crystal  space group  system  functional  remark  atomic volume [Å³ per atom]  experiment
Mg2HgO3  P-6m2  -  MACE-MPA-0 (machine-learned potential)  -  14  -
SrZrPb2O7  C2  -  r2SCAN meta-GGA  -  14  -
Zr7TiC2N2  Imm2  -  PET-MAD-S 1.6 (machine-learned potential)  -  16  -
Cd5SSe3Te  Imm2, no. 44  -  SG4  -  29  -
Be3P2  P63/mmc  -  r2SCAN meta-GGA  -  14  -
CaYCuGa  F-43m  -  r2SCAN+rVV10  -  22  -
YZrInGa  F-43m, no. 216  -  MACE-MPA-0 (machine-learned potential)  -  23  -
Ta3Co5  Cmmm  -  SevenNet-0 (machine-learned potential)  doubtful: it relaxed to a cell whose proportions differ from the given one's by over 8%  13  -
AlP  I4/m  at 1 GPa  SOGGA  -  16  -
CaZnOSe  P6_3mc, no. 186  -  HSE06 hybrid DFT  -  19  -
Li4TiSnO6  C2/m  -  rigid-ion Morse (force field)  -  10  -
La2O3  C2/m, no. 12  -  mBEEF  -  16  La2O3 (Ia-3): volume 18.62 Å³/atom (diffraction)
D019 Ti3Ga  P6_3/mmc, no. 194  -  DFT (PBEsol)  -  16  volume 16.54 Å³/atom (diffraction)
CaMg7O8  P3m1, no. 156  -  BEEF-vdW  -  13  -
BaAg2VS4  I222, no. 23  -  HSE06 hybrid DFT  -  24  -
Hg2SiSeS3  P1, no. 1  -  r2SCAN meta-GGA  -  24  -